Simulation summary

(10-10)-oriented Ba$_{2}$IrPt surface (P-3m1)
functional: r2SCAN
surface energy: 0.61 J/m²

(001)-oriented CdI surface (C2/m)
functional: r²SCAN+D4
surface energy: 0.10 J/m²

Si: the Si(001) surface with 2 Cl and 2 H added, structure 08d47f
functional: r2SCAN
energy from the start: 0.07 eV

hexagonal perovskite BaNiO3
functional: r2SCAN
volume: 13.2 Å³ per atom
expt.: volume 13.20 Å³/atom (diffraction)

CsLaRh4Ge4 (P4/mmm), (001) surface, differently terminated
functional: r2SCAN
surface energy: 0.49 J/m²

MoC electrode on a bilayer dielectric of 2.2-nm-thick HfO$_{2}$ and 0.5-nm-thick SiO$_{2}$ with 1 carbon and 2 nitrogen atoms in the oxygen plane
functional: VASP (PBE)
threshold voltage: 0.385 V
log10 of the gate leakage: -4.96 A/cm²
effective work function: 4.59 eV

Li$_{2}$Ce$_{4}$N$_{4}$S$_{3}$ (R3m)
functional: r²SCAN+rVV10
bulk modulus: 89 GPa
shear modulus: 48 GPa
Young's modulus: 122 GPa

La$_{2}$PI$_{2}$ (P-3m1)
functional: vdW-DF-cx
exfoliation energy: 14.7 meV/Å²

TlCdI$_{3}$ (Pnma)
functional: r²SCAN+rVV10
density: 6.44 g/cm³
energy above competing phases: 2 meV/atom
cohesive energy: 2.33 eV/atom

GaAs with 50% GaSb, doped with 10^18.43 cm⁻³ Cd, grown at 500 °C with anion share 0.8
functional: VASP (PBEsol)
log10 of the holes per cm³: 18.60
log10 of the solubility per cm³: 19.93
supersaturation: -0.407 eV

CsAg$_{3}$S$_{2}$ (C2/m)
functional: r2SCAN
formation energy: -0.51 eV per atom

Cs$_{6}$PtTe (Amm2)
functional: rev-vdW-DF2
magnetic moment: 0.00 μB per atom

beryllium-doped GaAs with a dopant concentration of 10^18.85 cm⁻³, grown at 1000 °C and anion share 0.25
functional: our DFT code (r²SCAN)
remark: an upper limit
log10 of the compensating charge per cm³: 12

Ba$_{2}$CdCl$_{2}$F$_{4}$ (Ccce)
functional: r²SCAN+rVV10
magnetic moment: 0.00 μB per atom

AcBeGe (P6$_{3}$/mmc)
functional: r²SCAN+rVV10
computed band gap: 0.00 eV

MoSb$_{2}$ (C2/m)
functional: r2SCAN
volume: 21.5 Å³ per atom